DFT results

Measurements on AuSe (C2/m) find a = 8.355, b = 3.663, c = 6.262 Å (X-ray diffraction, on the paper's own axes). At the r²SCAN+D4 level, AuSe (C2/m) shows a lattice constant a of 8.493 Å, a lattice constant b of 3.685 Å, a lattice constant c of 6.354 Å and a cell angle β of 105.29 degrees.

Experimentally, H3KO6Se2 (Pbcn) has an optical gap of 4.88 eV (single crystal, 293 K, optical absorption edge). At the HSE06 hybrid DFT level, H₃KO₆Se₂ (Pbcn) shows a calculated least direct gap of 6.44 eV.

At the r²SCAN+rVV10 level, chiolite (Al₃F₁₄Na₅) shows a cohesive energy of 4.89 eV per atom.

In the lab, Ba2O4Si (Pnma) shows a = 7.507, b = 5.811, c = 10.22 Å (powder XRD, on the paper's own axes). At the r²SCAN+D3 level, β-K2SO4-type Ba₂O₄Si shows a lattice constant a of 7.499 Å, a lattice constant b of 5.774 Å and a lattice constant c of 10.201 Å.

At the r²SCAN+rVV10 level, CdEuGeS₄ (Ama2) shows a lattice constant a of 10.137 Å, a lattice constant b of 10.053 Å and a lattice constant c of 6.450 Å.

Measurements on CoO (Fm-3m) find an electronic permittivity of 5 (rocksalt, paramagnetic, single crystal, 300 K, infrared reflectivity fit up to 2000 cm-1). According to HSEsol, cubic CoO (Fm3̄m) has an electronic permittivity of 5.09.

According to revPBE, orthorhombic Al₂O₁₂W₃ has a lattice constant a of 12.965 Å, a lattice constant b of 9.239 Å and a lattice constant c of 9.316 Å.

According to r2SCAN meta-GGA, antifluorite K₂Te has a formation energy of -1.2 eV per atom.